First-principles data

[HSE06@PBE] aluminum oxide (#160): theoretical energy gap = 6.06 eV [observed: Al2O3 (α, R-3c): band gap = 8.7 eV (single crystal)]
[vdW-DF] β-manganese pyrovanadate, -2.4% uniaxial strain along [010]: maximum atom-resolved spin moment = 4.380 μB, strain energy per atom = 1.764 meV/atom, uniaxial stress (+ tensile, − compressive) = -1.773 GPa [observed: unstrained Mn2V2O7 (alpha, triclinic, P-1): ordered moment = 5.19 μB (single crystal, for Mn, 4 K, single-crystal neutron diffraction refinement)]
[DFT-r2SCAN] Mg4Hg2SeSTe4 (#5): V/N = 31.2 Å³ per atom
[DFT-PBE] Zr2Nb2MoC5 (R-3m): V/N = 11.7 Å³ per atom
[DFT-PBEsol] AgGaTi2O6 (P4/mmm): DOS within ~0.2 eV of EF = 0.255 states/eV per atom
[DFT-PBE] LuAu2In (#225), +1.5% biaxial strain in the (001) plane: V/N = 21.0 Å³ per atom [observed: unstrained LuAu2In (Fm-3m): volume = 19.84 Å³/atom (diffraction)]
[DFT-r2SCAN] TiW (#65), +1.5% uniaxial strain along [010]: DOS within ~0.2 eV of EF = 1.301 states/eV per atom, average electron speed at the Fermi level = 4.125 10⁵ m/s, strain energy per atom = 2.570 meV/atom, uniaxial stress (+ tensile, − compressive) = 3.184 GPa
[DFT-r2SCAN] HfGe3O8 (#111): V/N = 10.1 Å³ per atom
[MACE-MPA-0 (machine-learned potential)] MgCd2Zn3O6 (#8): formation enthalpy = -1.60 eV atom⁻¹
[EAM (force field)] Fe2CoPdNi4 (#47): B0 = 151 GPa
[DFT-PBEsol] PtCoNi6 (#123): formation enthalpy = -0.02 eV atom⁻¹
[revPBE] In3B5C (#38): DOS within ~0.2 eV of EF = 0.218 states/eV per atom